K<sub>6</sub>TcAs<sub>4</sub> [P6<sub>3</sub>mc] by r2SCAN -> density 2.84 g/cm³, energy above competing phases -11 meV/atom, cohesive energy 2.59 eV/atom, states at Fermi level 0.56 per eV per atom
K<sub>2</sub>W<sub>3</sub>O<sub>9</sub> [P4/mmm] by r2SCAN -> net magnetic moment 0.00 μB per atom
ZrMoNi<sub>2</sub>Ga<sub>2</sub> [P-62m] by PBE -> density 8.30 g/cm³, energy above competing phases 102 meV/atom, cohesive energy 4.91 eV/atom, states at Fermi level 0.74 per eV per atom
HfNi3Au2 [Pmn21] by r2SCAN -> shear modulus 78 GPa, Young's modulus 205 GPa
CsAu(SeO<sub>4</sub>)<sub>2</sub> [C2/m] by r2SCAN -> formation energy -0.80 eV per atom
TaWC<sub>2</sub> [R-3m] by PBE -> net magnetic moment 0.00 μB per atom
LaVSb<sub>3</sub> [Pbcm] by r2SCAN -> density 7.02 g/cm³, energy above competing phases 7 meV/atom, cohesive energy 3.98 eV/atom, states at Fermi level 0.40 per eV per atom
Li<sub>3</sub>GaAs<sub>2</sub> [I-42d] by r2SCAN -> net magnetic moment 0.00 μB per atom
TlBa2TaO6 [Fm-3m] by HSE06 -> computed band gap 3.95 eV
TlAg<sub>3</sub>O<sub>3</sub> [R3m] by r2SCAN -> formation energy -0.27 eV per atom
inverse spinel nickel cobaltite [Imma] by r2SCAN -> largest atomic moment 1.51 μB, magnetisation 0.00 T, lead of parallel spins over the best other order -12 meV per magnetic atom [measured: NiCo2O4 (spinel, Fd-3m): saturation moment per atom 0.214 μB (0 K)]
Se2Br [Cm] by HSE06 -> computed band gap 1.83 eV
Pb<sub>2</sub>Bi<sub>2</sub>O<sub>4</sub>Te [I4/mmm] by r2SCAN -> computed band gap 0.29 eV
Li<sub>5</sub>BiS<sub>4</sub> [R-3m] by HSE06 -> computed least direct gap 2.11 eV
Y<sub>3</sub>Mn<sub>2</sub>Si<sub>3</sub> [Cmcm] by r2SCAN -> formation energy -0.74 eV per atom
LiFeO2 [C2/c] by r2SCAN+U -> density 4.43 g/cm³ [measured: LiFeO2 (cubic, Fm-3m): density 4.368 g/cm³ (single crystal)]
Rb2NaCoCl6 [Immm] by r2SCAN+U -> largest atomic moment 2.99 μB, magnetisation 0.00 T, lead of parallel spins over the best other order -10 meV per magnetic atom
ScMnC2 [P4/nmm] by r2SCAN -> volume 10.7 Å³ per atom
Np<sub>2</sub>Ni<sub>2</sub>Sn [P4/mbm] by r2SCAN -> volume 20.2 Å³ per atom
Fe<sub>2</sub>VO<sub>4</sub> (vanadium ferrite) [R3m] by r2SCAN -> largest atomic moment 3.58 μB, magnetisation 0.32 T, size of the spin polarisation at Fermi level 100 %, lead of parallel spins over the best other order -192 meV per magnetic atom [measured: Fe2VO4 (cubic inverse spinel, Fd-3m): saturation moment per atom 0.1043 μB (powder, 77 K, magnetometry)]
Ge<sub>3</sub>SeS<sub>5</sub> [Cc] by DD-r2SCANH with spin-orbit coupling -> excess of the least direct gap over the band gap by DD-r2SCANH 0.00 eV
MnFe2P6 [Pnnm] by PBE -> density 5.03 g/cm³, energy above competing phases 21 meV/atom, cohesive energy 4.37 eV/atom, states at Fermi level 0.42 per eV per atom
NaMgSb [P4/nmm] by HSEsol -> net magnetic moment 0.00 μB per atom
Cs3BaMg2Bi3 [Pmmn] by r2SCAN+rVV10 -> volume 42.9 Å³ per atom
Cs<sub>2</sub>AgCl<sub>4</sub> [I4/mmm] by HSE06 -> computed band gap 0.00 eV
Ba<sub>3</sub>MnSe<sub>5</sub> [P6<sub>3</sub>/m] by r2SCAN+rVV10 -> formation energy -1.75 eV per atom
Li<sub>2</sub>Fe<sub>3</sub>Ni<sub>9</sub>BP<sub>6</sub> [P-6] by r2SCAN -> net magnetic moment 0.37 μB per atom
MnPaF6 [Fm-3m] by the learned potential PET-OMATPES, at its own relaxed structure and not DFT's -> volume, as a learned potential alone relaxes it 19.76 Å³ per atom, formation energy, as a learned potential alone relaxes it -3.660 eV per atom, energy above rivals, as a learned potential alone relaxes it 39 meV per atom
Fe<sub>2</sub>O(AsO<sub>4</sub>) [C2/c] by r2SCAN+U -> largest altermagnetic splitting 0.36 eV, mean altermagnetic splitting 0.090 eV
La3ThPSe5 [P21/m] by r2SCAN+rVV10 (remark: the crystal is unstable) -> energy to give off solid Se 1.46 eV per Se atom
CaBe(OH)4 [Cc] by r2SCAN -> formation energy -1.87 eV per atom
orthorhombic strontium digermanide by r2SCAN -> computed band gap 0.63 eV